Simulation summary

We ran PET-OMat-S (machine-learned potential) on YPt5 (P6/mmm) and found that its cell volume per atom is 18 Å³/atom.
When wurtzite SiGe (P63mc) is calculated with GGA-PBE, the calculated minimum direct band gap is 0.451 eV.
When table salt (NaCl) is calculated with LDA (remark: without LO-TO splitting), the ω_max(Γ) is 189 cm-1. Measurements on NaCl (Fm-3m) find a highest zone-centre phonon of 164 cm⁻¹ (film, far-infrared transmission).
We ran vdW-DF-cx on AuCu3-type YIn3 and found that its formation energy is -0.5 eV atom⁻¹.
When a sheet of SnSSe is calculated with LDA, the mean in-plane stiffness (2D Young's modulus) is 67.64 N/m.
When trigonal MgZn5Se3Te3 (P3m1) (shear strain of +1.12% between the [11-20] and [0001] directions) is calculated with GGA-PBEsol, the wavenumber of the lowest-lying optical phonon at the Brillouin zone centre (negative if imaginary) is 23.75 cm-1.
We ran GGA-PBE on orthorhombic Ta3VO10 (Amm2) and found that its longest V–neighbour distance in the first coordination sphere is 1.958 Å.
When orthorhombic GeSiO4 (Cmmm) ((100) plane strained biaxially by -1%) is calculated with GW (G0W0@PBEsol), the calculated E_g is 5.4 eV.